Calculated properties

ZnSiSb2 (#156), +2.4% uniaxial strain parallel to [0001]; SevenNet-0 (machine-learned potential); strain energy Es 2.736 meV/atom; uniaxial stress (tension positive) 1.268 GPa
TaTe4 (P4/mcc); LDA (remark: doubtful: it includes the strain energy of another functional's geometry); E_form -0.22 eV atom⁻¹
Ba2SbI (#123), under biaxial strain of +2.4% in the (001) plane; revPBE+D3(BJ); lowest optical phonon frequency at Γ (imaginary shown as negative) 32.80 cm⁻¹
AlB3N4 (#187); PET-OMat-S (machine-learned potential) (remark: doubtful: it includes the strain energy of another functional's geometry); E_form -0.62 eV atom⁻¹
goethite (HFeO2) (Pnma), +1.5% uniaxial strain along [100]; PBE0; theoretical band gap Eg 4.15 eV
BaAl2TiO6 (P4/mmm); BLYP; hole effective mass (harmonic mean over directions) 1.734 m0
Si (#166), under an applied pressure of 10 GPa; PBEsol; theoretical band gap Eg 0.00 eV; vs observed: Si (diamond cubic, Fd-3m) at ambient pressure: band gap = 1.1 eV
NaZnAs (#129), under biaxial strain of +2.25% in the (001) plane; r2SCAN; strain energy Es 5.905 meV/atom; avg. in-plane stress (+ = tension) 2.119 GPa
MnZnO2 (#156), under biaxial strain of -3% in the (0001) plane; rigid-ion Morse (force field); volume per atom 12.4 Å³/atom
SrLuNi2O5 (#51); r2SCAN; net spin moment 0.33 μB per atom
Li2H6SeSO10 (#1); MACE-MPA-0 (machine-learned potential); Voigt–Reuss–Hill shear modulus 10.95 GPa; aggregate Young's modulus Y (VRH) 27.80 GPa; Poisson's ratio (Voigt–Reuss–Hill average) 0.270; vL (polycrystal) 3.946 km s⁻¹; speed of sound (shear waves, polycrystal) 2.216 km s⁻¹; Debye temperature derived from elastic moduli 331.8 K
layered LiNiO2 (#166), under biaxial strain of -0.75% in the (0001) plane; PBEsol; mean Fermi speed 1.633 10⁵ m/s; spin polarization near the Fermi level 99.92 %; maximum local spin moment 0.746 μB
rock-salt LiCl, under biaxial strain of +3% in the (111) plane; GW (G0W0@LDA); theoretical smallest valence-to-conduction band gap at the same k-point 8.777 eV; vs observed: unstrained LiCl (rock salt, Fm-3m): band gap = 9.4 eV (mostly low-temperature values)
FeTe, isolated sheet; PBEsol; lowest optical phonon frequency at Γ (imaginary shown as negative) 84.60 cm⁻¹
Hf2Zr2C3N (#166), under biaxial strain of -2.4% in the (0001) plane; SevenNet-l3i5 (machine-learned potential); strain energy Es 22.29 meV/atom; avg. in-plane stress (+ = tension) -12.09 GPa
MgZrSb2 (#166), lattice fixed to that of MgZrBi2; PBE; theoretical band gap Eg 0.00 eV
ordered Ta0.5Nb0.5C (#174), under biaxial strain of -0.8% in the (0001) plane; r2SCAN+SOC; theoretical band gap Eg 0.00 eV
ordered Mo0.5W0.5O3 (#38), +1.6% biaxial strain parallel to (001), zero out-of-plane strain; r2SCAN (remark: doubtful: it includes the strain energy of another functional's geometry); strain energy Es 7.164 meV/atom
rhombohedral Ba2BiTaO6; HSE06@PBE; theoretical smallest valence-to-conduction band gap at the same k-point 3.700 eV; vs observed: Ba2BiTaO6 (R-3): band gap = 3.2 eV (film, 40 nm, optical absorption)
LiAuSb (#129), -3% biaxial strain parallel to (100), zero out-of-plane strain; SCAN; DOS within ~0.2 eV of EF 0.453 states/eV per atom
Al2SeS (R3m); r2SCAN+D3(BJ); electron band mass 0.50 m0
ThCoGa4 (#63), -4.5% [001] uniaxial strain, lateral dimensions fixed; r2SCAN+SOC; theoretical band gap Eg 0.00 eV; vs observed: unstrained ThCoGa4 (Cmcm): band gap = 0 eV (metallic, no gap)
CdZnSeTe (R3m), +2.4% biaxial strain in the (10-10) plane; Stillinger-Weber (force field); volume per atom 28.5 Å³/atom
HfNbO4 (P-4m2), at 3 GPa; PBE; a 3.564 angstrom; lattice constant c 5.102 angstrom; crystallographic density Dx 8.592 g cm⁻³; average nearest-neighbor distance 2.051 angstrom; minimum first-shell distance around Hf 2.060 angstrom; longest Hf bond length in the first coordination shell 2.060 angstrom